Simulation summary

r2SCAN meta-GGA gives Cd3(BO3)2 (space group #2) a cell volume per atom of 12.2 Å³ per atom. In the lab, Cd3(BO3)2 (Pnnm) shows a volume of 11.70 Å³/atom (290 K, diffraction). the study of adsorption in HSE06+D4 (starting from r2SCAN's structures) predicts that the (0001) surface of V3Cd4C2 (space group R-3m) has an O adsorption energy (HSE06+D4) of 1.67 eV. HSE06+D3 predicts that As2S3 (space group #14) has a magnetic moment of 0.00 μ_B/atom. r2SCAN meta-GGA gives barium cadmium arsenide (Ba2CdAs2) (space group #62) a crystallographic density D_x of 5.35 g/cm3, an E_hull (compound itself excluded from the hull) of 10 meV atom⁻¹ and an atomisation energy per atom of 3.33 eV per atom. HSE06 hybrid DFT gives Ca3Al2F12 (space group Ia-3d) a computed band gap of 10.09 eV. DFT (PBEsol) predicts that Hf10Ta6C15 (space group Im-3m) has a cell volume per atom of 12.0 Å³ per atom. r2SCAN, without spin-orbit coupling, averaged at 300 K, over all directions predicts that Sr3As2S6 (space group #14) has a direction-averaged hole mass of 2.62 m₀. rev-vdW-DF2 gives Ge2TeBr2 (space group R-3m) a crystallographic density D_x of 5.03 g/cm3 and an E_hull (compound itself excluded from the hull) of 34 meV atom⁻¹.